Within LDA, tetragonal ZrO2 (zirconia) (P42/nmc) (under uniaxial strain of +1% in the [110] direction) is found to have a volume of 10.9 Å^3/atom. In experiments on unstrained ZrO2 (P42/nmc), the volume is 11.16 Å³/atom (diffraction).

Within rigid-ion Morse (force field), cassiterite (tin dioxide) ((001) in-plane biaxial strain of -0.5%) is found to have a volume of 11.9 Å^3/atom. Measurements on unstrained SnO2 (P42/mnm) find a volume of 11.91 Å³/atom (diffraction).

hexagonal TiAgAl2 intermetallic (P-6m2) was studied in r²SCAN, where its volume equals 16.3 Å^3/atom.

cubic perovskite potassium tantalate ((001) in-plane biaxial strain of -1%) was studied in LAK, where its volume equals 12.7 Å^3/atom. Experimentally, unstrained KTaO3 (Pm-3m) has a volume of 12.69 Å³/atom (298 K, diffraction).